DFT results

Calculations on monoclinic Mo4S3Te5 [Cm, monoclinic] with DFT (LDA) (remark: doubtful: it includes the strain energy of another functional's geometry) yield a ΔH_f of -0.48 eV per atom.

With r²SCAN+rVV10, we obtain for trigonal Mo3ReS6Se2 [P3m1, trigonal] an electronic density of states near the Fermi level (within about 0.4 eV) of 0.242 states/eV per atom.

Calculations on tetragonal CdZnCl4 [I-4, tetragonal] (under biaxial strain of -1% in the (100) plane) with HSE06@PBE yield a theoretical energy gap of 5.00 eV.

Calculations on a sheet of Sn3PbO4 (in-plane uniaxial ε = +1.6%, ⊥ shortest lattice translation) with HSE06@PBE (remark: doubtful) yield an electron affinity of 2.48 eV.

With DFT (r2SCAN), we obtain for rhombohedral Ag [R-3m, rhombohedral] a V/N of 17.3 Å^3/atom. In the lab, Ag (Fm-3m) shows a volume of 17.06 Å³/atom (diffraction).

With PET-OMat-S (machine-learned potential), we obtain for monoclinic CuZnO2 [Cm, monoclinic] (pressurized to 12 GPa) a V/N of 11.1 Å^3/atom.

With DFT (PBEsol), we obtain for tetragonal BaLa2HfO6 [P4/mmm, tetragonal] a lowest ω_opt(Γ) (< 0 if imaginary) of -298.5 cm⁻¹.

Calculations on rutile VO2 [P42/mnm] with DFT (PBEsol) yield a density of 4.717 g/cm3, an avg. NN distance r_NN of 1.913 angstrom, a lattice constant a of 4.554 angstrom, a lattice constant c of 2.816 angstrom and an average V-site bond length (6 nearest neighbors) of 1.917 angstrom. In the lab, VO2 (P42/mnm) shows a density of 4.65 g/cm³ (tetragonal, theoretical density) and a = 4.55, c = 2.87 Å (rutile type).